1. HfSSe3V (P3m1, No. 156): PBE+D3(BJ) volume per atom 21.0 Å³/atom
2. Pd2Ni2GeSi3 (Pm), +1.5% biaxial strain in the (001) plane: PET-OMat-S (machine-learned potential) volume per atom 14.2 Å³/atom
3. ordered Sn0.25Si0.75O2 (C2/m, No. 12): GGA-PBE volume per atom 9.1 Å³/atom
4. Al3As2P (Imm2, No. 44), at a pressure of 3 GPa: GGA-PBE volume per atom 21.8 Å³/atom
5. 33R-silicon carbide (R3m, No. 160): MEAM (force field) volume per atom 10.4 Å³/atom; vs experimental value: SiC (P3m1): volume 10.33 Å³/atom (diffraction)
6. BaO9Sr2Zr3 (P-3m1, No. 164): AM05 volume per atom 14.3 Å³/atom
7. ordered Mg0.5Cd0.5Ag (Fm-3m, No. 225): PET-OMAD-S (machine-learned potential) volume per atom 17.8 Å³/atom; vs experimental value: volume 18.29 Å³/atom (diffraction)
8. cesium tetrachloromercurate (Cs2HgCl4) (P21, No. 4), under biaxial strain of +0.8% in the (010) plane: GGA-PBEsol volume per atom 36.1 Å³/atom; vs experimental value: unstrained Cs2HgCl4 (Pnma): volume 35.14 Å³/atom (diffraction)
9. B2 cobalt aluminide: r²SCAN volume per atom 11.3 Å³/atom
10. wurtzite GaN (P63mc), at 8 GPa: PET-MAD-S 1.6 (machine-learned potential) volume per atom 10.9 Å³/atom; vs experimental value: GaN (P63mc) at ambient pressure: volume 11.52 Å³/atom (diffraction)
11. ordered Mg0.25Zn0.75O (P3m1, No. 156): PBEsol+D3 volume per atom 11.7 Å³/atom
12. Ni3Pt5 (Cmm2, No. 35), under biaxial strain of +1% in the (100) plane: MEAM (force field) volume per atom 13.8 Å³/atom
13. SnGe (P63mc): PET-OMAD-S (machine-learned potential) volume per atom 28.5 Å³/atom
14. MgZrO3 (I4/mcm): GGA-PBE volume per atom 12.7 Å³/atom
15. Ge3N8Si2Ti (Pm, No. 6): GGA-PBEsol volume per atom 11.9 Å³/atom
16. Li2Ag2SeTe (P4mm): PET-MAD-S 1.6 (machine-learned potential) volume per atom 20.6 Å³/atom